crystal; space group; case; lab value; theory; V/N [Å³ per atom]
NbMoCSi; P3m1; P3m1 order with 14% unlike pairs; -; SevenNet-0 (machine-learned potential); 13.6
GaAl₂P₃; No. 9; -; -; r2SCAN+D3(BJ); 20.3
MoCrN₂; No. 25; -; -; SevenNet-0 (machine-learned potential); 9.4
3C-silicon carbide; -; uniaxially strained by +0.75% along [110]; unstrained SiC (F-43m): volume = 10.35 Å³/atom (diffraction); GFN1-xTB (tight binding); 11.3
Nb2W3; Fmmm; -; -; PET-MAD-S 1.6 (machine-learned potential); 16.7
zinc-blende ZnSe; F-43m; -; volume = 22.55 Å³/atom (diffraction); MACE-MPA-0 (machine-learned potential); 23.7
BAl3N4; P-43m; -; -; LAK; 9.3
Ga₃PAs₂; No. 156; -; -; LDA; 21.5